Computed values

## TiCu2Ga3 [Cmmm, #65]
r2SCAN results
compression modulus: 125 GPa

## LiNiPtO4 [Imma]
r2SCAN+U results
energy above the convex hull: 0.0 meV per atom
ρ_calc: 7.30 g/cc
ΔEf with SOC: -1.247 eV/atom

## V6W5Mn [Immm, #71]
r2SCAN results
absolute value of the spin moment μS at the W site (SOC included): 0.11 Bohr magnetons
absolute value of the spin moment μS at the Mn site (SOC included): 2.63 Bohr magnetons

## Hf4Al3 [P6/mmm, #191]
r2SCAN results
remark: metallic, and in good metals electrons carry most of the heat
κe (Wiedemann–Franz, 300 K): 35 W/(m·K)
ratio of bulk modulus to shear modulus: 1.24
longitudinal wave velocity: 5.07 km s⁻¹
transverse elastic wave velocity vt: 3.15 km s⁻¹
mean sound velocity vm: 3.48 km s⁻¹
Debye temperature (ΘD): 388 K
minimum phonon thermal conductivity: 0.89 W/(m·K)

## CuP4Se3I [Cmce]
r2SCAN+rVV10 results
computed minimum direct band gap: 1.14 eV
computed fundamental gap including spin–orbit effects: 1.10 eV

## dilithium tartrate [P21/c, #14]
r2SCAN+rVV10 results
mean atomic volume: 9 A^3/atom
experiment: volume 9.07 Å³/atom (120 K, diffraction)

## K3TiF8 [Cmcm, #63]
r2SCAN shifted to the HSE06 gap results
refractive index na at 589 nm: 1.43
refractive index along the b axis at 589 nm: 1.54
real part of the refractive index for E ∥ c at 589 nm: 1.42

## GaMo4Te4Se4 [F-43m, #216]
r2SCAN results
μ_Mo: 0.19 Bohr magnetons